Calculated properties

Within G0W0 and the Wannier-Mott model, for the lowest exciton, which may be dark or indirect, tetragonal thallium indium diselenide (geometry optimized at the r²SCAN+rVV10 level) (remark: with the binding by the Wannier–Mott model) is found to have a calculated optical energy gap of 1.51 eV. When it is measured, the band gap is 1.2 eV (indirect). Cu₄O₃ [I4₁/amd, tetragonal] was studied in PBE0, where its E_form equals -0.6 eV/atom. RbSc(SeO₃)₂ [P6₃mc, hexagonal] was studied in rVV10, where its a-axis length equals 5.700 Å and its cell parameter along the c axis equals 11.815 Å. As measured, RbSc(SeO3)2 (P63mc) has a = 5.593, c = 12.233 Å (298 K, diffraction). Within revPBE, rhombohedral chromium tribromide (remark: it relaxed far from the starting structure) is found to have a calculated energy gap of 1.5 eV. Experimentally, it has an optical gap of 1.48 eV (1.6 K, photoluminescence). Within GGA-PBE, monoclinic zirconia is found to have a rigidity modulus μ of the isotropic aggregate of 85.5 GPa, an E (polycrystalline average) of 223 GPa, a ν (polycrystalline) of 0.302, an elastic tensor component C11 of 310 GPa, an elastic tensor component C12 of 154 GPa and an elastic tensor component C13 of 99.1 GPa. When it is measured, the shear modulus is 97 GPa (baddeleyite), the Young's modulus is 241 GPa (monoclinic) and the Poisson's ratio is 0.3 (monoclinic, ceramic). Within revPBE+D3, gadolinium cuprate [I4/mmm, tetragonal] (remark: in its own antiferromagnetic order) is found to have a net magnetization of 0.0 μB per atom. Within r2SCANh, Ca2Fe2O5 [Pnma] is found to have an a-axis length of 5.419 Å, a b lattice parameter of 14.660 Å and a cell parameter along the c axis of 5.574 Å. Experiment gives Ca2Fe2O5 (Pnma) a = 5.426, c = 5.597 Å (powder, 295 K, X-ray Rietveld refinement, on the paper's own axes). GdAgGe [P-62m] was studied in r2SCAN+rVV10, where its cell volume per atom equals 21 Å³/atom. In the lab, it shows a volume of 20.92 Å³/atom (diffraction). pyrite-type SiAs2 [Pa-3] was studied in SCAN, where its a-axis length equals 6.028 Å. Experimentally, it has a = 6.023 Å (diffraction). Within optB88-vdW, cesium [Im3̄m, cubic] is found to have a cell volume per atom of 103 Å³/atom. When it is measured, the volume is 110.45 Å³/atom (5 K, diffraction). Within SCAN, titanium(III) oxychloride [Pmmn, orthorhombic] is found to have a cell volume per atom of 17 Å³/atom. In experiments on TiOCl (Pmmn), the volume is 17.14 Å³/atom (diffraction). Within r2SCAN+D3, RhSi [P21/c] is found to have an a-axis length of 4.548 Å, a b lattice parameter of 4.561 Å, a cell parameter along the c axis of 5.532 Å and a β of 115.56 °. Experiment gives it a = 4.589, b = 4.573, c = 5.524 Å (powder, on the paper's own axes). cubic magnesium stannide was studied in r2SCAN+D4, where its ε(0) equals 22. Experimentally, it has a static permittivity of 23.75. chrome carbide [Pnma, orthorhombic] was studied in vdW-DF2, where its incompressibility equals 270 GPa. Experiment gives Cr3C2 (Pnma) a bulk modulus of 292 GPa (powder, synchrotron XRD in a diamond anvil cell to 44.5 GPa). C15 NbCo₂ was studied in BEEF-vdW, where its cell volume per atom equals 13 Å³/atom. Measurements on it find a volume of 12.95 Å³/atom (diffraction). Ba₂CuTeO₆ [C2/m, monoclinic] was studied in r2SCAN+U, where its cell volume per atom equals 14 Å³/atom. Experiment gives Ba2CuTeO6 (I4/m) a volume of 13.50 Å³/atom (diffraction). indium(III) telluride [Imm2, orthorhombic] was studied in rVV10, where its cell volume per atom equals 37 Å³/atom. In experiments on In2Te3 (F-43m), the volume is 35.18 Å³/atom (diffraction). yttrium tetraboride [P4/mbm, tetragonal] was studied in HSE, where its E_form equals -0.6 eV/atom. Experimentally, it has a formation enthalpy of -261.7 kJ/mol (UB4 type, 298 K, reaction calorimetry with Pt). Na2SiO3 [Cmc21] was studied in r²SCAN, where its cell volume per atom equals 13 Å³/atom. Experimentally, Na2SiO3 (Cmc21) has a volume of 12.58 Å³/atom (diffraction). Within PBE0, bismite (bismuth oxide) is found to have a calculated energy gap of 4.3 eV. In experiments on it, the band gap is 2.8 eV (approximate). Ni₃Sn₄ [C2/m, monoclinic] was studied in r²SCAN, where its cell volume per atom equals 18 Å³/atom. Experiment gives it a volume of 17.86 Å³/atom (diffraction). monoclinic gallium telluride [C2/m, monoclinic] was studied in GGA-PBEsol, where its cell volume per atom equals 30 Å³/atom. Experiment gives it a volume of 29.94 Å³/atom (diffraction). Within r2SCAN0, CsPbI₂Br [Pnma, orthorhombic] (geometry optimized at the r²SCAN+rVV10 level) is found to have a calculated energy gap of 3.2 eV. hcp erbium was studied in r2SCAN0 (remark: perhaps far from converged in the k-mesh), where its rigidity modulus μ of the isotropic aggregate equals 39.0 GPa, its E (polycrystalline average) equals 92.0 GPa, its ν (polycrystalline) equals 0.178, its elastic tensor component C11 equals 102 GPa, its elastic tensor component C12 equals 31.7 GPa and its elastic tensor component C13 equals 11.7 GPa. Experimentally, it has a shear modulus of 28.3 GPa (hexagonal), a Young's modulus of 73.4 GPa (hcp), a Poisson's ratio of 0.238 (derived from other measured elastic data), a C11 of 84.1 GPa (hexagonal, single crystal, 298 K), a C12 of 30.5 GPa (hcp, single crystal, 298 K, adiabatic) and a C13 of 22.6 GPa (single crystal). Sr2CuO2Br2 [I4/mmm] was studied in GGA-PBE, where its a-axis length equals 3.989 Å and its cell parameter along the c axis equals 19.661 Å. Measurements on it find a = 3.991, c = 17.136 Å (single crystal, single-crystal X-ray diffraction). δ-erbium(III) sulfide [P2₁/m, monoclinic] was studied in HSE06+D3 (remark: 4f levels left out), where its calculated energy gap equals 2.2 eV. Measurements on Er2S3 (P21/m) find a band gap of 2.58 eV (monoclinic, single crystal). Within revPBE+D3, spinel mercury chromium selenide (remark: D3 may have made this false) is found to have a cell volume per atom of 22 Å³/atom. Within MS2, NaAsSe2 [Pbca] is found to have an a-axis length of 5.813 Å, a b lattice parameter of 24.371 Å and a cell parameter along the c axis of 11.954 Å. In the lab, it shows a = 5.83, b = 24.27, c = 11.82 Å (diffraction, on the paper's own axes). Within BLYP, YAG (Y3Al5O12) [Ia-3d] is found to have an incompressibility of 161 GPa. Experiment gives it a bulk modulus of 180 GPa. PdPb₂ [I4/mcm, tetragonal] was studied in r2SCAN+rVV10, where its vL equals 2.96 km/s, its shear sound velocity equals 1.32 km/s and its Debye temperature equals 155 K. In experiments on PdPb2 (I4/mcm), the Debye temperature is 152 K (calorimetric, low-temperature specific heat). Within LAK, rock-salt HfN [Fm-3m] is found to have a cell volume per atom of 12 Å³/atom. When HfN (Fm-3m) is measured, the volume is 11.53 Å³/atom (diffraction). Within BEEF-vdW, monoclinic sodium hexafluoroaluminate is found to have an a-axis length of 5.500 Å, a b lattice parameter of 5.708 Å, a cell parameter along the c axis of 9.642 Å and a β of 124.60 °. Measurements on it find a = 5.414 Å (monoclinic alpha phase, 295 K, P21/n setting, diffraction, on the paper's own axes).